| Crystal | Symmetry | System | Theory | Remark | Result | experiment |
|---|---|---|---|---|---|---|
| BaCrCl4 | I41/a | - | DFT (PBE) | - | ρ 3.09 g/cm3; cohesive energy of the solid 3.68 eV/atom | - |
| CsSr2GdTe4 | I4/mmm | - | r2SCAN+rVV10 | - | net spin moment 0.0 μB per atom | - |
| Cs3LaCl6 | Fm-3m | - | r2SCAN meta-GGA | - | ρ 2.84 g/cm3; energy relative to the most stable decomposition products 85 meV/atom; cohesive energy of the solid 3.81 eV/atom | - |
| BaH(BH4) | Pmmn | - | r2SCAN meta-GGA | - | ΔEf -0.5 eV/atom | - |
| CoF2 | I-42d | start: HSE06 | spin-polarised G0W0@HSE06 (with PBE+U's spin-orbit coupling added) | - | HSE06+G0W0 band gap with spin-orbit coupling 7.25 eV; CBM spin splitting (G0W0+SOC, HSE06 starting point) 0.00 eV; offset of the lowest unoccupied d level above the conduction band edge from HSE06-based G₀W₀ including spin-orbit coupling 2.22 eV | - |
| ScIr3Al2 | P-3m1 | - | r2SCAN meta-GGA | - | ρ 12.99 g/cm3; energy relative to the most stable decomposition products 10 meV/atom; cohesive energy of the solid 6.50 eV/atom; DOS at EF 0.12 per eV per atom | - |
| Li2MnO2 | I4/mmm | - | r2SCAN meta-GGA | - | largest site-resolved magnetic moment 4.42 μ_B; saturation magnetic polarisation Js 0.00 T; min(E_non-FM) − EFM -76 meV per magnetic atom | - |
| NaCuNiF6 | R3 | - | r2SCAN meta-GGA | - | net spin moment 0.0 μB per atom | - |
| Na2TiCl4 | Pbam | - | a test of r2SCAN+U+rVV10's magnetic order (no splitting calculated) | - | average altermagnetic spin splitting (HSE06) 0.000 eV | - |
| ScU3Sb2Te3 | P63/mcm | - | r2SCAN+rVV10 | - | ΔEf -0.9 eV/atom | - |
| Ti2Cd | I4/mmm | - | r2SCAN meta-GGA | - | average volume per atom 18 A^3/atom | volume = 18.36 Å³/atom (diffraction) |
| DyRhTe | F-43m | - | DFT (PBE) | - | ΔEf -1.1 eV/atom | - |
| CsPbCl3 | I4/mcm | - | r2SCAN+rVV10 | - | ρ 4.28 g/cm3; energy relative to the most stable decomposition products 12 meV/atom; cohesive energy of the solid 3.39 eV/atom | CsPbCl3 (cubic perovskite, Pm-3m): density = 4.168 g/cm³ (323 K, X-ray) |
| La3SmAl2 | P21/m | - | r2SCAN meta-GGA | - | ΔEf -0.3 eV/atom | - |
| ScCrN2 | R-3m | - | DFT (PBE) | - | largest site-resolved magnetic moment 2.08 μ_B; saturation magnetic polarisation Js 0.00 T; min(E_non-FM) − EFM -177 meV per magnetic atom | - |
| HoOsBeB | P212121 | - | DFT (PBE) | 4f moments left out | net spin moment 0.0 μB per atom | - |
| CsLa2I5 | I4/mcm | compare: mixture | PBEsol against the same mixture | - | E(compound) − E(competing-phase mixture) in PBEsol 13 meV/atom | - |
| Rb2NiPdF6 | R-3m | transition: Néel | r2SCAN+U linear response, Monte Carlo | - | AFM transition temperature T_N from linear-response Jij 454 K | - |
| MgRh2Cu | Fm-3m | - | DFT (PBE) | - | average volume per atom 14 A^3/atom | - |
| CsCr2F5 | C2/m | - | r2SCAN+U | - | computed minimum direct energy gap 1.26 eV | - |
| SrBe2N2 | I4/mcm | - | DFT (PBE) | - | modulus of rigidity 68 GPa; E 167 GPa | - |
| Yb5As2Te | I4/mcm | - | DFT (PBE) | - | ΔEf -1.0 eV/atom | - |
| GdY2As2 | Immm | - | r2SCAN meta-GGA | - | ΔEf -1.3 eV/atom | - |
| Li4Ag2F11 | P1 | - | r2SCAN meta-GGA | - | largest site-resolved magnetic moment 0.39 μ_B; saturation magnetic polarisation Js 0.00 T; min(E_non-FM) − EFM -2.2 meV per magnetic atom | - |
| sodium manganese trifluoride | Pm-3m | - | r2SCAN+U | - | largest site-resolved magnetic moment 4.20 μ_B; saturation magnetic polarisation Js 0.00 T; min(E_non-FM) − EFM -39 meV per magnetic atom | - |
| orthorhombic calcium ferrate(IV) | - | - | r2SCAN meta-GGA | - | ΔEf -2.3 eV/atom | - |
| NaBSe2 | I-4 | - | r2SCAN+rVV10 | - | ΔEf -0.6 eV/atom | - |
| divanadium hydride | P42/nmc | - | r2SCAN meta-GGA | - | ρ 5.86 g/cm3; energy relative to the most stable decomposition products 43 meV/atom; cohesive energy of the solid 4.04 eV/atom; DOS at EF 0.71 per eV per atom | - |
| CsRbTa2O6 | C2/m | - | HSE06 hybrid DFT | - | computed minimum direct energy gap 5.24 eV | - |
| calcium hexafluorotitanate | Imma | - | r2SCAN meta-GGA | - | ρ 1.90 g/cm3; energy relative to the most stable decomposition products 94 meV/atom; cohesive energy of the solid 5.33 eV/atom | - |
| tantalum monoboride | Cmcm | - | DFT (PBE) | - | average volume per atom 11 A^3/atom | volume = 11.21 Å³/atom (diffraction) |
| Os3Rh | Pm-3m | - | DFT (PBE) | - | ΔEf 0.1 eV/atom | - |